First-principles data

According to DFT-r2SCAN, ZrGeO4 (I4_1/amd) has a volume of 12 Å³/atom. Experimentally, ZrGeO4 (I41/a) has a volume of 10.41 Å³/atom (diffraction).